compound & space group & system & method & remark & result & measured \\
\hline
Ba-doped Al4Ga26In6N36 & - & - & HSE06 with charge correction, and PBE+U band edges corrected to HSE06 & - & energy level above the valence-band maximum (VBM) 1.141 eV & - \\
tetragonal ThBi2 & P4/nmm & - & r²SCAN+rVV10 & - & mean atomic volume 31.7 A^3/atom & volume = 31.27 Å³/atom (diffraction) \\
Cs2BeTiO4 & F-43m & - & HSE06 hybrid DFT & - & calculated bandgap 6.08 eV & - \\
monoclinic K4FeCrO8 & Cm & - & r²SCAN+U & - & calculated density 2.81 g/cm^3; decomposition energy (negative if stable) 50 meV/atom & - \\
Tl2TeI4 & I4/mmm & - & r²SCAN+rVV10 & - & heat of formation -0.44 eV/atom & - \\
orthorhombic GaAlTeSe & Fmmm & (100) facet & r²SCAN+D4 & - & surface energy 0.23 J/m² & - \\
hexagonal BaAg2 & P6/mmm & - & r2SCAN meta-GGA & - & magnetic moment per atom 0.00 μ_B/atom & - \\
F–Si–CH2–Si(NH)(O)–H dimers at +2% strain & - & - & VASP (PBE, half hole) & - & N 1s XPS peak shift -0.62 eV; ΔE_B(Si 2p) of the right atom 2.30 eV & - \\
orthorhombic CsCaAs & Pnma & - & r²SCAN+rVV10 & - & mean atomic volume 33.2 A^3/atom & - \\
Cs2NaInF6:Cr³⁺ under a pressure of 2 GPa & - & - & embedded-cluster CASCI(3,5) on r²SCAN orbitals & - & ²E excitation energy 1.958 eV; Stokes shift (4T2) 0.362 eV; hν_em 1.362 eV & - \\
tetragonal HoNiBi2 & P4/nmm & (001) facet & learned potential, on a structure that it relaxed and DFT didn't & - & carbon adsorption energy predicted by a machine-learning interatomic potential on a structure optimised by the potential rather than by DFT 3.62 eV; E_ads of CH3 (MLIP energy and geometry, no DFT relaxation) 0.62 eV; C adsorption energy minus CH3 adsorption energy from a machine-learned potential (geometry optimised with that potential, not DFT) 2.99 eV & - \\
tetragonal Ca2Ir & I4/mcm & (100) facet & DFT (PBE) & - & surface energy 0.70 J/m² & - \\
sample of GaAs with 10^19.85 Be and 10^18.8 Te dopant atoms per cubic centimeter that was grown at 1000 °C (anion share 0.65, hydrogen pressure 10^−1 bar) before annealing at 475 °C & - & - & VASP (PBEsol) & in holes, at the solubility limit & doping limit in cm⁻³ (log10) 20.95 & - \\
HfNF & Pbcm & - & r2SCAN meta-GGA & - & calculated density 9.35 g/cm^3; decomposition energy (negative if stable) -54 meV/atom; energy of cohesion 6.86 eV/atom & - \\
Zr3Sn2C2 & P-3m1 & compare: mixture & DFT (PBEsol) & - & volume calculated with the PBEsol functional 17.44 A^3/atom; PBEsol formation enthalpy ΔH_f at 0 K -0.768 eV/atom & - \\
hexagonal Rh6AgGe4 & P-6m2 & - & r2SCAN meta-GGA & - & magnetic moment per atom 0.00 μ_B/atom & - \\
cubic La2P & Fm-3m & (111) facet & r²SCAN+rVV10 & - & electron work function 2.43 eV & - \\
niobium-doped WS2 with a dopant concentration of 10^20.4 cm⁻³, annealed at 425 °C after growth at 600 °C, an anion share of 0.3 and a hydrogen partial pressure of 10^−3.5 bar & - & - & VASP (PBEsol with hybrid band edges) & hydrogen from H2 or its compound with the anion, whichever gives it the lower chemical potential; an upper limit & log₁₀ of the concentration of compensating charges in cm⁻³ 12 & - \\
orthorhombic Ti5(CN2)N5 & Pmmm & - & r2SCAN meta-GGA & - & heat of formation -1.44 eV/atom & - \\
tetragonal BaGa4 & I4/mmm & (112) facet & DFT (PBE) & - & surface energy 0.60 J/m² & - \\
rutile PbO2 & - & - & HSE06+D3 & - & heat of formation -0.81 eV/atom & formation enthalpy = -274 kJ/mol (298 K) \\
LaRhGa & Pnma & - & r2SCAN meta-GGA & - & mean atomic volume 20.7 A^3/atom & - \\
orthorhombic YCu2 & Imma & (121) facet & r²SCAN+rVV10 & - & electron work function 3.54 eV & - \\
rhombohedral YHCl & R-3m & - & vdW-DF-cx & - & E_exfol 15.2 meV/Å² & - \\